compound & symmetry & case & observed & method & mean atomic volume [A^3/atom] \\
\hline
NaRh(SO4)2 & C2/m & - & - & r²SCAN+rVV10 & 11.8 \\
Mg5P8 & C2/m & - & - & r2SCAN & 18.3 \\
TaFeSi & Pnma & - & - & r2SCAN & 13.6 \\
Li3OBr & P63/mmc & - & Li3OBr (Pm-3m): volume = 13.35 Å³/atom (diffraction) & r2SCAN & 15.8 \\
V2Cu3Sb4 & P6_3/mmc & - & - & r2SCAN & 18.6 \\
Ti3MoGa2 & P1 & no spin & - & r2SCAN & 15.9 \\
AgZn2GaSe4 & I-42m & - & - & HSE06 & 24.1 \\
LiInO2 & I41/amd & - & - & r2SCAN & 10.9 \\
NiS3O9 & Cc & - & - & r²SCAN+U & 13.9 \\
rock salt strontium monoselenide & Fm-3m & - & volume = 30.23 Å³/atom (diffraction) & r²SCAN+rVV10 & 30.4 \\
Ti3SnO8 & P2 & - & - & r2SCAN & 10.7 \\
YCr(BO3)2 & R-3 & - & - & r2SCAN & 10.2 \\
Cs2HgSe2 & Pbam & - & volume = 39.83 Å³/atom (100 K, diffraction) & r²SCAN+rVV10 & 40.0 \\
Ca2FeIrO6 & P2_1/c & - & - & r²SCAN+U & 11.4 \\
Ba2LuNbO6 & Fm-3m & - & - & r2SCAN & 14.7 \\
ZrMn6Ge6 & P6/mmm & - & volume = 14.27 Å³/atom (diffraction) & r2SCAN & 14.1 \\